[r2SCAN+rVV10] Au2 Cl1 Cs6 H3 (C2/m): atomic volume = 35.0 Å³/atom
[HSE] Ca2 F6 Pd1 (P4₂/mnm): calculated smallest valence-to-conduction band separation at the same k-point = 4.28 eV
[r²SCAN] Fe2 Sn1 Ti1 (P4/mmm): atomic volume = 15.4 Å³/atom; vs experiment: Fe2 Sn1 Ti1 (Fm-3m): volume 13.96 Å³/atom (diffraction)
[r²SCAN] Co7 Hf3 Ni2 (R3̄m): Hf 5d partial density of states at the Fermi level per eV per Hf atom = 0.44, Co 3d partial density of states at the Fermi level per eV per Co atom = 0.54, Ni 3d partial density of states at the Fermi level per eV per Ni atom = 0.28
[r²SCAN] CrNi2Rh5 (I4/mmm): zz component of the Cr electric-field-gradient tensor in its principal axis system = -0.44 ×10²¹ V/m², EFG asymmetry parameter η at the Cr site = 0.00, absolute value of eQV_zz/h at the chromium nucleus = 1.60 MHz, highest zero-field quadrupole resonance frequency of the Cr nuclei = 0.801 MHz, zz component of the Ni electric-field-gradient tensor in its principal axis system = -1.72 ×10²¹ V/m², EFG asymmetry parameter η at the Ni site = 0.00
[r2SCAN+rVV10 shifted to the HSE06 gap] Dy2S2ICl (Pmm2) (remark: 4f levels left out): photon energy hν at the 1 per micron onset of direct absorption = 3.75 eV, calculated blueshift of the absorption onset from the bandgap = 0.20 eV, photon energy hν at the 10 per micron onset of direct absorption = 4.10 eV, direct absorption coefficient at 589 nm = 0.00 per μm, ideal solar cell efficiency η (thickness L = 0.5 μm, direct absorption) = 0.6 %
[r2SCAN+rVV10] As1 In3 S3 (Cm): bulk modulus B = 32 GPa
[r²SCAN] Al1 C2 Hf4 In1 (P6̄m2): 11 component of the elastic stiffness tensor in Voigt notation = 302 GPa, 12 component of the elastic stiffness tensor in Voigt notation = 67.7 GPa, 13 component of the elastic stiffness tensor in Voigt notation = 67.7 GPa, 33 component of the elastic stiffness tensor in Voigt notation = 268 GPa, 44 component of the elastic stiffness tensor in Voigt notation = 99.4 GPa
[r²SCAN] Sc2AgSn (Fm-3m), 119Sn Mössbauer spectrum: Sn isomer shift relative to CaSnO₃ or SnO₂ = 1.79 mm/s, QS(Sn) = 0.00 mm/s
[r2SCAN+rVV10] C22H12S2 (P1): formation energy relative to the convex hull = 159 meV atom⁻¹, cohesive energy of the solid = 5.61 eV per atom, ρ_calc = 1.55 g/cm³
[r2SCAN+rVV10] Ga1 Se2 (P1): electron effective mass m* = 0.79 m_0
[r²SCAN] ErCmS₃ (Cmcm): c-axis hole mass mh,c = 0.36 m_0, hole effective mass along the b axis = 1.5 m_0, hole effective mass along [100] = 1.6 m_0
[r2SCAN+rVV10] ordered Cs₀.₅Li₀.₅Br (P4/nmm): hydrostatic pressure coefficient of the energy gap = 187 meV/GPa, calculated V(dE_g/dV) = -3.38 eV, calculated logarithmic volume derivative of the minimum direct bandgap = -3.51 eV, bulk modulus B = 18.0 GPa
[r2SCAN+rVV10] KUH2Br8 (P-1): zz component of the K electric-field-gradient tensor in its principal axis system = -1.15 ×10²¹ V/m², EFG asymmetry parameter η at the K site = 0.67, absolute value of eQV_zz/h at the potassium nucleus = 1.67 MHz, highest zero-field quadrupole resonance frequency of the K nuclei = 0.895 MHz, zz component of the H electric-field-gradient tensor in its principal axis system = 1.66 ×10²¹ V/m², EFG asymmetry parameter η at the H site = 0.02
[r²SCAN] Co1 Y3 Zn1 (C2/m): largest sphere-integrated spin magnetisation = 1.14 Bohr magnetons
[r2SCAN+rVV10 shifted to the HSE06 gap] C₂₈H₂₂Cl₄N₂Pt (P1̄): calculated blueshift of the absorption onset from the bandgap = 0.06 eV, photon energy hν at the 10 per micron onset of direct absorption = 3.99 eV, direct absorption coefficient at 589 nm = 0.00 per μm, ideal solar cell efficiency η (thickness L = 0.5 μm, direct absorption) = 6.4 %